Computed values

TaVSiC3 [P3m1, trigonal] by v2-sregTM => theoretical band gap 0.00 eV
C2H8IN [C2/m] by r2SCAN+D4 => theoretical band gap 4.97 eV
Cr3NbC4 [Pm-3m, cubic], -3% biaxial strain in the (001) plane by PBEsol+DMFT => theoretical band gap 0.00 eV
AlCuBr4 [I-4, tetragonal] by LAK => theoretical band gap 2.90 eV; vs lab value: AlCuBr4 (P-42c): optical gap 4.39 eV (powder, diffuse reflectance onset)
BaZrO3 [R-3] by r2SCAN (remark: doubtful: two programs disagree under PBEsol) => theoretical band gap 4.94 eV; vs lab value: BaZrO3 (cubic perovskite, Pm-3m): band gap 5.3 eV
Al3Co [P63/mmc, hexagonal], +2.25% uniaxial strain along [0001], other dimensions held by HSE06 => theoretical band gap 0.00 eV
MoNbO5 [P4/n, tetragonal], on the lattice of VMoO5 by AM05 => theoretical band gap 0.00 eV
Sn3TiSSe7 [P3m1, trigonal], at 3 GPa by r2SCAN+rVV10 (remark: doubtful: the gap is so narrow that the bands may be crossed or inverted) => theoretical band gap 0.13 eV
RbKMg2BiSb [Aem2] by HSE06 => theoretical band gap 1.39 eV
In3Ra2BaSi3H3 [R3, rhombohedral] by revPBE0 => theoretical band gap 1.68 eV
AuAgK2Te2 [P-6m2, hexagonal] by WC => theoretical band gap 0.00 eV
VSi3C4 [R3m, rhombohedral] by PBEsol+DMFT => theoretical band gap 0.00 eV
SnFI [Pnma, orthorhombic] by HSE06 => theoretical band gap 2.94 eV
Sr2CuO2I [R-3m], -0.8% biaxial strain in the (0001) plane by sX-LDA => theoretical band gap 3.60 eV
C6H6BrN [P21/m, monoclinic], at 1.5 GPa by RS-DDH => theoretical band gap 5.92 eV
CaSrRb2AsP [Pm, monoclinic], +3% uniaxial strain along [100] by r2SCAN => theoretical band gap 1.63 eV
Cd3Ni6V2Ta [Cmmm, orthorhombic] by r2SCAN => theoretical band gap 0.00 eV
rutile-type RuO2, -0.5% biaxial strain in the (110) plane by WC => theoretical band gap 0.00 eV; vs lab value: unstrained RuO2 (rutile, P42/mnm): band gap 0 eV (metallic, no gap)
ZnAu3Y4 [P4/mmm, tetragonal], -3% biaxial strain in the (001) plane by LDA (VWN) => theoretical band gap 0.00 eV
VK3Te4 [I-43m, cubic] by evGW@r2SCAN => theoretical band gap 2.60 eV
VAg3 [P63/mmc] by rSCAN => theoretical band gap 0.00 eV
Pd5NiGe4 [Pm], +1.5% uniaxial strain along [100] by HSE12s => theoretical band gap 0.00 eV
ZrTi3C4 [Cmmm, orthorhombic] by HSE06 => theoretical band gap 0.00 eV
InCu2Co3 [C2/m, monoclinic] by PBEsol => theoretical band gap 0.00 eV